{"compound": "Ni2HfTiO6", "space_group": "R3, no. 146", "system": "under biaxial strain of -0.8% in the (0001) plane", "method": "PET-OMat-S (machine-learned potential)", "V/N [Å3/atom]": 11}
{"compound": "CoNiSi4", "space_group": "R-3m, no. 166", "method": "GGA-PBEsol", "V/N [Å3/atom]": 13}
{"compound": "Mg10GeBi", "space_group": "C2", "system": "+2.4% biaxial strain in the (001) plane", "method": "GGA-PBE", "V/N [Å3/atom]": 23}
{"compound": "Sc6FeSb2", "space_group": "P-62m, no. 189", "system": "under biaxial strain of -3% in the (0001) plane", "method": "WC", "V/N [Å3/atom]": 21, "expt.": "unstrained Sc6FeSb2 (P-62m): volume = 21.81 Å³/atom (diffraction)"}
{"compound": "ordered Ga0.5Al0.5P", "space_group": "Pmn2_1, no. 31", "system": "under biaxial strain of +1.5% in the (001) plane", "method": "GFN1-xTB (tight binding)", "V/N [Å3/atom]": 22}
{"compound": "ZrMoC2", "space_group": "R-3m, no. 166", "system": "9 GPa", "method": "GGA-PBE", "V/N [Å3/atom]": 11}
{"compound": "ordered KBr0.5I0.5", "space_group": "P4/mmm, no. 123", "method": "RPBE", "V/N [Å3/atom]": 41}
{"compound": "In2GaSb3", "space_group": "Imm2, no. 44", "method": "PBEsol+D3", "V/N [Å3/atom]": 32}
{"compound": "tetragonal molybdenum disilicide", "system": "under biaxial strain of +0.75% in the (110) plane", "method": "GGA-PBE", "V/N [Å3/atom]": 14, "expt.": "unstrained MoSi2 (I4/mmm): volume = 13.42 Å³/atom (diffraction)"}
{"compound": "ordered Hg0.5Zn0.5S", "space_group": "P6_3mc, no. 186", "system": "3 GPa", "method": "GGA-PBE", "V/N [Å3/atom]": 22}
{"compound": "ordered Sn0.75Si0.25O2", "space_group": "C2/m, no. 12", "method": "r²SCAN", "V/N [Å3/atom]": 11}
{"compound": "rock-salt iron(II) oxide", "system": "uniaxial [111] strain of +1.5%", "method": "CHGNet 0.3.0 (machine-learned potential)", "V/N [Å3/atom]": 11, "expt.": "unstrained FeO (Fm-3m): volume = 10.12 Å³/atom (298 K, diffraction)"}
{"compound": "CdC2Se2", "space_group": "Pc, no. 7", "method": "PET-OMAD-S (machine-learned potential)", "V/N [Å3/atom]": 17}
{"compound": "Zr2FePt3", "space_group": "R-3m, no. 166", "method": "PET-OMat-S (machine-learned potential)", "V/N [Å3/atom]": 17}
{"compound": "CsCl-type nickel monosilicide", "method": "SCAN", "V/N [Å3/atom]": 11, "expt.": "NiSi (Pnma): volume = 12.15 Å³/atom (diffraction)"}
{"compound": "grattarolaite (Fe3PO7)", "space_group": "R3m, no. 160", "system": "under biaxial strain of -1.2% in the (0001) plane", "method": "PET-OMat-S (machine-learned potential)", "remark": "not the ground state", "V/N [Å3/atom]": 12, "expt.": "unstrained Fe3PO7 (R3m): volume = 11.54 Å³/atom (diffraction)"}
{"compound": "In6P5As", "space_group": "Pm, no. 6", "system": "under biaxial strain of +2% in the (001) plane", "method": "GGA-PBEsol", "V/N [Å3/atom]": 27}
{"compound": "GeGa", "space_group": "I-4m2", "method": "PET-OMAD-S (machine-learned potential)", "V/N [Å3/atom]": 18}
{"compound": "Au2O3I", "space_group": "R-3m", "method": "SevenNet-l3i5 (machine-learned potential)", "V/N [Å3/atom]": 18}
{"compound": "Ga2AlPAs2", "space_group": "Imm2", "system": "+1% biaxial strain in the (001) plane", "method": "PET-OMat-S (machine-learned potential)", "V/N [Å3/atom]": 23}
{"compound": "PbOS", "space_group": "P4/nmm, no. 129", "method": "LDA", "V/N [Å3/atom]": 17}
{"compound": "FeCo2Ni", "space_group": "C2/m, no. 12", "system": "uniaxial [010] strain of +3%", "method": "EAM (force field)", "V/N [Å3/atom]": 11}
{"compound": "Nb3Mo2N5", "space_group": "C2/m, no. 12", "method": "PET-OMat-S (machine-learned potential)", "V/N [Å3/atom]": 11}
{"compound": "Mn2Fe3Ni5", "space_group": "P2/m, no. 10", "system": "under biaxial strain of +1.5% in the (001) plane", "method": "MACE-MPA-0 (machine-learned potential)", "V/N [Å3/atom]": 12}
{"compound": "gamma-SnF2", "space_group": "P41212", "method": "LDA", "V/N [Å3/atom]": 15, "expt.": "SnF2 (P212121): volume = 18.11 Å³/atom (diffraction)"}
{"compound": "TaSi2CGe2", "space_group": "Imm2, no. 44", "method": "PET-OMat-S (machine-learned potential)", "V/N [Å3/atom]": 18}
{"compound": "SnSi2Ge3", "space_group": "Cm, no. 8", "system": "ordered, space group Cm", "method": "GGA-PBEsol", "V/N [Å3/atom]": 23}
{"compound": "cadmium diarsenide", "space_group": "I4_122, no. 98", "system": "under biaxial strain of +2% in the (001) plane", "method": "PET-OMAD-S (machine-learned potential)", "V/N [Å3/atom]": 25}
{"compound": "zinc germanium arsenide", "space_group": "P-4m2, no. 115", "method": "SevenNet-0 (machine-learned potential)", "V/N [Å3/atom]": 24, "expt.": "ZnGeAs2 (I-42d): volume = 22.40 Å³/atom (diffraction)"}
{"compound": "ordered Ge1.5Si1.5N4", "space_group": "R3, no. 146", "method": "GGA-PBEsol", "V/N [Å3/atom]": 10}
{"compound": "ordered Sn0.5Si0.5O2", "space_group": "I-4m2, no. 119", "method": "GGA-PBEsol", "V/N [Å3/atom]": 11}
{"compound": "Cd6SSe4Te", "space_group": "P3m1", "method": "PET-OMat-S (machine-learned potential)", "V/N [Å3/atom]": 30}